First-principles data

Crystal & Space group & System & Theory & Remark & Result & experimental value \\
\hline
MgBaS2 (001) & Pnma, #62 & 13.8-Å-thick slab & HSE06 & doubtful: the cell's symmetry or starting geometry may have kept it from a lower structure & computed E_gap 3.22 eV & - \\
Ni5Ir & C2/m, #12 & - & r2SCAN & - & total magnetic moment per atom 0.80 μB/atom & - \\
CuAg7 & I4/mmm, #139 & neutral oxygen interstitial defect, 32-atom supercell, Ag-rich conditions & HSE06 & doubtful: it includes the strain energy of another functional's geometry & formation enthalpy 0.69 eV & - \\
Ge2Sb4Se3Te5 & Cm & P substituting for Se (next to 3 Sb), 1 in 9 & LDA & doubtful: it includes the strain energy of another functional's geometry & energy of substitution 0.73 eV & - \\
InSr2BaO & P4/mmm, #123 & neutral oxygen vacancy, vs. pure elements, 30 atoms/cell & MACE-MPA-0 (machine-learned potential) & - & formation enthalpy 5.91 eV & - \\
RhLaSi2 (001) & Cmcm, #63 & 4.2-Å-thick slab & HSE06 & - & computed E_gap 0.00 eV & bulk RhLaSi2 (oC16 (CeNiSi2 type), Cmcm): band gap = 0 eV (a metal, no gap) \\
Al3V2 & - & slab cut parallel to the (100) plane, thickness ≈ 9 Å, indexed as {310} in the underlying cubic cell, Sn substituted for the outermost Al & PBEsol & - & work function Φ 4.01 eV & - \\
InSc2N3 & P2/m, #10 & gallium-for-indium substitution, substituted fraction x = 1/4 & r2SCAN+D3(BJ) & - & energy of substitution -0.30 eV & - \\
Zn2Cd2Mg2Se5S & C2, #5 & - & PET-OMat-S (machine-learned potential) & - & mean atomic volume 26.1 Å³ per atom & - \\
CaZrP & P4/nmm & (100) surface, 18.5 Å film & LDA & - & computed E_gap 0.00 eV & - \\
Pb2SnTeO4Br2 & Amm2, #38 & - & MS0 & - & direction-averaged hole mass m_h (harmonic mean) 1.264 mₑ & - \\
cubic tungstia & - & - & PET-OMAD-S (machine-learned potential) & - & longitudinal wave speed c_L in a polycrystal 7.574 km/s; S-wave velocity of the polycrystalline material 4.231 km/s; Debye temperature from elastic wave velocities 584.9 K & WO3 (phase not stated): Debye temperature = 380 K (1 to 55 K, calorimetric, heat capacity) \\
Sc2SbBi (010) & Pbcm, #57 & 7.2-Å-thick slab & r2SCAN+SOC & - & electron affinity (EA) 4.59 eV & - \\
rhombohedral barium cerium oxide & - & - & MACE-MPA-0 (machine-learned potential) & - & E_form -3.33 eV/atom & BaCeO3 (Pnma): formation enthalpy = -1690 kJ/mol (298.15 K, solution calorimetry in HCl + KI) \\
Ge2Te3 & P-31m & sheet, 2 layers & HSE06 & - & computed E_gap 0.00 eV & - \\
Hf2C & R-3m & (11-20) surface, 6.5 Å film & PBEsol & doubtful: the average over energy may be far from the value at the Fermi level itself, and can even change the other way & electronic density of states near the Fermi level (within about 0.2 eV) 0.929 states/eV per atom & - \\
NiPdPtCo (100) & I-4m2, #119 & 7.5-Å-thick slab & vdW-DF-cx & - & total magnetic moment per atom 0.87 μB/atom & - \\
stannite-type HgCu2SiTe4 & - & - & AM05 & doubtful: it includes the strain energy of another functional's geometry & E_form -0.07 eV/atom & - \\
VLa2MgO6 (11-20) & R-3, #148 & 5.5-Å-thick slab & PET-OMat-S (machine-learned potential) & - & surface energy 0.83 J/m2 & - \\
yttrium tribromide (YBr3) & R-3, #148 & 2D form, number of layers: 3 & HSE06+D3(BJ) & - & computed E_gap 5.15 eV & - \\
Ag2RbCl3 & - & slab cut parallel to the (010) plane, ~8 Å thick, indexed on the ordered crystal's axes & HSE06 & - & computed E_gap 3.58 eV & - \\
Al2AsSb & Pmc21 & - & LDA & - & mean atomic volume 25.2 Å³ per atom & - \\
MgCd3S4 & P-4m2 & - & DD-RSH-CAM & - & computed largest gap near E_F 3.038 eV; computed energy of the lowest unoccupied state relative to the highest occupied state 3.038 eV & - \\
GaAg2SrSi (100) & I4mm, #107 & 4.4-Å-thick slab & PBEsol & - & work function Φ 3.57 eV & - \\